PET-OMAD-S (machine-learned potential) gives SnSi5C6 (Cm, monoclinic) (remark: without LO-TO splitting) a maximum zone-center phonon frequency (no LO-TO splitting) of 876 1/cm.
PBE predicts that cubic Cs3Sb has an a-axis lattice constant of 9.329 Å, a ρ of 4.258 g/cm^3, a mean NN distance of 4.039 Å, a shortest center-to-vertex distance in the Cs coordination polyhedron of 4.039 Å and a longest Cs–neighbour distance in the first coordination sphere of 4.039 Å. As measured, Cs3Sb (Fm-3m) has a = 9.14 Å (cubic) and a density of 4.4 g/cm³ (cubic).
PBE predicts that PdAuAg2 (Pmm2, orthorhombic) (-3% biaxial strain parallel to (001), zero out-of-plane strain) (remark: doubtful: the k-mesh, or the interpolation on it, may be too coarse) has a DOS near EF (about ±0.2 eV) of 0.286 states/eV per atom and an avg. Fermi velocity vF of 9.683 10⁵ m/s.
PBE predicts that Cd4Mn2S3Se3 (P3m1) has a largest atomic spin magnetic moment of 4.793 μ_B.
PBEsol gives D03 Fe3Ga (Fm-3m) (no spin) a DOS near EF (about ±0.4 eV) of 2.014 states/eV per atom and a ΔE relative to the FM-initialized calculation of 327.8 meV per Fe atom.
PBEsol predicts that VGe2Sb (R3m, rhombohedral) (+0.8% (0001) biaxial strain) has a volume of 19.3 Å³/atom.
PBE predicts that Sn (P6_3/mmc, hexagonal) has a volume of 36.7 Å³/atom. When Sn (I41/amd) is measured, the volume is 27.06 Å³/atom (298 K, diffraction).
LDA gives Ti2TaCo3 (P4/mmm) an E_form of -0.39 eV/atom.
HSEsol predicts that GeSi2O6 (C222) (+1.5% uniaxial strain along [010], other dimensions held) has a computed direct band gap of 6.082 eV.
LDA gives cubic SrVO3 (-0.5% (110) biaxial strain) (remark: doubtful) a spin polarisation of the electronic states near the Fermi level of 7.78 % and a largest atomic spin magnetic moment of 0.207 μ_B.
r2SCAN+D3(BJ) gives CuGaO2 (I4mm, tetragonal) (at a pressure of 16 GPa) an avg. Fermi velocity vF of 6.070 10⁵ m/s.
PBE predicts that NaBiTi2O6 (P4mm, tetragonal) has an E_form of -2.45 eV/atom.
PBEsol gives MgCdTe2 (P3m1, trigonal) (at a pressure of 2 GPa) a volume change of -4.548 %.
PBEsol predicts that InAl3N4 (Cm, monoclinic) (under uniaxial strain of +1.5% in the [010] direction) has an average electron effective mass of 0.23 m₀.
PET-OMat-S (machine-learned potential) predicts that Zn4S3Se (Pm, monoclinic) (under uniaxial strain of +1.5% in the [001] direction) has a volume of 21.2 Å³/atom.
WC gives α-Ta5Si3 (I4/mcm) a DOS near EF (about ±0.4 eV) of 0.361 states/eV per atom.
PBEsol predicts that W3MoO12 (I4mm) (at 2 GPa) (remark: doubtful) has an orientationally averaged effective hole mass (harmonic average) of 1.639 m₀.
PBEsol predicts that cubic CaZrO3 (Pm-3m, cubic) (at a pressure of 2.5 GPa) has an a-axis lattice constant of 4.081 Å, a mean NN distance of 2.209 Å and a mean Zr-site bond distance (CN = 6) of 2.040 Å. As measured, CaZrO3 (Pm-3m) at ambient pressure has a = 4.02 Å (diffraction).
r2SCAN+SOC predicts that Zr3Ti4N7 (C2/m, monoclinic) (remark: doubtful: it includes the strain energy of another functional's geometry) has an E_form of -1.88 eV/atom.
PET-OMat-S (machine-learned potential) gives B6N5Sb (R32, rhombohedral) (remark: doubtful: it includes the strain energy of another functional's geometry) an E_form of -0.31 eV/atom.
HSE06@PBE predicts that WSeTe (P6_3mc, hexagonal) has a computed direct band gap of 1.932 eV.
CHGNet 0.3.0+D3(BJ) (machine-learned potential) gives HfO2 (P4_2/nmc, tetragonal) (+2% (110) biaxial strain) a softest optical mode frequency at q = 0 (negative if unstable) of -93.58 1/cm.
PBEsol gives L12 Fe3Ni (Pm-3m, cubic) a DOS near EF (about ±0.2 eV) of 1.415 states/eV per atom, an avg. Fermi velocity vF of 2.595 10⁵ m/s, a spin polarisation of the electronic states near the Fermi level of 15.70 %, an isotropic shear modulus μ (Hill approximation) of 98.32 GPa, a Young's modulus (Voigt–Reuss–Hill average) of 249.6 GPa and a C11 of 247.8 GPa.
PET-OMat-S (machine-learned potential) predicts that RuGe (Pm-3m) has an isotropic shear modulus μ (Hill approximation) of 66.77 GPa, a Young's modulus (Voigt–Reuss–Hill average) of 180.3 GPa, a C11 of 374.0 GPa, a C12 of 113.3 GPa, a C44 of 41.18 GPa and a VRH Poisson's ratio of 0.350.
PBEsol gives Pd2NiGe2Si (P-4m2) (-2.4% biaxial strain in the (001) plane) a lattice strain perpendicular to the (001) planes of 2.754 %.
PBE+D3(BJ) predicts that TiSnS4 (P-3m1, trigonal) (+1.6% (0001) biaxial strain) has a volume of 20.8 Å³/atom.
PBE+D3 gives InGaS2 (P6_3mc, hexagonal) a B0 of 37 GPa.
LDA gives Cd3ZnS4 (Cm) a volume of 22.6 Å³/atom.
PBE predicts that HfRuTiN3 (P3m1, trigonal) has a volume of 10.4 Å³/atom.
PBE gives PbTiO3 (P4/mbm) a computed direct band gap of 1.646 eV.
LAK predicts that CdZnSn4O10 (Amm2, orthorhombic) has an average electron effective mass of 0.24 m₀.
PBEsol predicts that CsPbI2Br perovskite (P4/mmm, tetragonal) has a volume of 46.1 Å³/atom. In experiments on CsPbI2Br (P21/m), the volume is 48.16 Å³/atom (295 K, diffraction).